Task: estimate the a learned potential, on a structure that the potential relaxed and DFT didn't result for CaBi2 intermetallic (Fddd).
Answer: equilibrium volume V0 from ML force field relaxation only (no DFT relaxation) 31.98 Å³/atom, MLIP formation energy (MLIP-relaxed structure, no DFT relaxation) -0.548 eV/atom and ML-potential decomposition energy (negative if stable, structure relaxed by the potential and not by DFT) 59 meV/atom
In experiments on CaBi2 (Cmcm), the volume is 30.82 Å³/atom (diffraction).

Q: What does HSE06 give for ArTl2PdF6 (I4/mmm)?
A: The computed smallest direct band-gap energy Eg,dir is 3.32 eV.